First-principles data

Na3MoO4 (Pmn21) by r²SCAN+U with independent particles and r²SCAN+U's gap, where absorption reaches 1 per μm (remark: by direct transitions alone, 0.22 eV above the indirect gap) => photon energy at α = 1 × 10⁴ cm⁻¹ 1.67 eV
Sc3InS6 (I41/amd) by r²SCAN+rVV10 => volume per atom 22.7 Å³/atom
CuAl₂Se₄ (I4̄2m) by r²SCAN => product λ⟨ω²⟩ of EPC constant and mean square phonon frequency in r2SCAN, with any SOC correction 93 meV², logarithmic average phonon frequency ω_log 10.7 meV
K₃Tl(TeO₃)₂ (P3̄) by HSE => calculated Eg^dir 4.27 eV, calculated band gap with SOC 3.61 eV, crystallographic density Dx 4.40 g cm⁻³, energy above the convex hull of competing phases 24 meV atom⁻¹
D8m pentatungsten trisilicide by r²SCAN => current spin polarisation (positive for majority spin) 0.00 %, smallest principal plasma frequency 3.43 eV, largest principal plasma frequency 3.73 eV, electron mean free path–resistivity product λρ_0 15.9 10⁻¹⁶ Ω m², ρ × λ (best axis) 15.2 10⁻¹⁶ Ω m², product of bulk resistivity and mean free path along the least favourable axis 17.7 10⁻¹⁶ Ω m²
nisbite (nickel diantimonide) by r²SCAN => volume per atom 21.1 Å³/atom [measured: volume 19.00 Å³/atom (diffraction)]
Th₃Cd₂C(310) (P4₁32) by r²SCAN => workfunction 3.22 eV
Ba4SbCl5 (Immm), (011) surface by r²SCAN (remark: may be polar) => surface energy 0.33 J m⁻²
Cd(SH)Br (P6₃mc) by an optimally tuned hybrid with spin-orbit coupling => calculated VBM–CBM gap 4.72 eV
Li₂ZnSiTe₄ (I4̄2m) by HSE => calculated Eg^dir 1.84 eV, calculated band gap with SOC 1.59 eV, crystallographic density Dx 4.44 g cm⁻³, energy above the convex hull of competing phases 24 meV atom⁻¹
Hf₃RhO (Cmcm) by HSE => calculated VBM–CBM gap 0.00 eV
Bi₂MgO₅(010) (Pbca) by r²SCAN => ionization potential (IP) 4.84 eV
YCoGe₂ (Cmcm) by r²SCAN => minimum over directions of the phonon-limited resistivity ρ at 300 K (r2SCAN, with SOC correction if any) 14.23 uOhm cm
Ba₃NiIr₂O₉ (P6₃/mmc) by r²SCAN => volume per atom 13.6 Å³/atom
SrCa5O6 (C2/m) by the Bethe-Salpeter equation (on r²SCAN's bands) => Bethe-Salpeter binding energy Eb of the first singlet exciton 0.586 eV, ΔEST 44.6 meV, polarization-maximized oscillator strength of the lowest bright excitonic transition 1.94 per nm³, first bright exciton's total oscillator strength 0.65 per nm³, splitting between the lowest singlet and the first non-dark singlet 0.000 meV, first bright exciton energy above S1 0.000 meV
Al2GeO5 (I41/amd) by HSE => calculated VBM–CBM gap 5.78 eV